First-principles data

Hg3(BO3)2 (R-3c)
functional: r²SCAN
density: 7.77 g cm⁻³
formation energy ΔE_cp relative to the most competing phases: -21 meV per atom
cohesive energy (E_coh): 4.22 eV per atom

K3Ba5Au10Sn2 (R-3m), no spin
functional: GGA-PBE
density: 7.18 g cm⁻³
cohesive energy (E_coh): 3.06 eV per atom
total DOS at the Fermi energy: 0.51 per eV per atom

SiO2: α-quartz with 1 F and 2 H added, in charge state −1, structure 38e950
functional: r²SCAN
E_rel (start = 0): -1.92 eV

GeNb4Sn2V (I4/mcm, No. 140)
functional: r²SCAN
net magnetic moment μ: 0.00 μB per atom

C3Na (P63/mmc, No. 194)
functional: r2SCAN+rVV10
net magnetic moment μ: 0.00 μB per atom

CdF6Hg2 (I4/mmm, No. 139)
functional: r²SCAN
r2SCAN electronic dielectric constant: 3.12

zinc sulphide (P42/mnm, No. 136)
functional: r2SCAN+rVV10
formation energy per atom: -0.92 eV per atom
observed: ZnS (zincblende, F-43m): formation enthalpy -206 kJ/mol (298.15 K)

copper iodide (Pbam, No. 55)
functional: r2SCAN+rVV10
average volume per atom: 26.2 Å³ per atom
observed: CuI (F-43m): volume 27.74 Å³/atom (diffraction)

CF2(CN)2 system under study
functional: VASP (PBE-MBD)
molar lattice energy: 37.2 kJ mol⁻¹
density: 1.54 g cm⁻³

BPbPt3 (P4mm, No. 99)
functional: r²SCAN
calculated E_g: 0.00 eV

Hf5Ge3Si (P63/mcm)
functional: r²SCAN
density: 11.58 g cm⁻³
cohesive energy (E_coh): 6.09 eV per atom
total DOS at the Fermi energy: 0.375 per eV per atom

strontium bromide (P-3m1, No. 164)
functional: r²SCAN
density: 3.52 g cm⁻³
formation energy ΔE_cp relative to the most competing phases: 39 meV per atom
cohesive energy (E_coh): 3.87 eV per atom
observed: SrBr2 (P4/n): density 4216 kg/m³, or 4.216 g/cm³ (297 K), cohesive energy 264.7 kcal/mol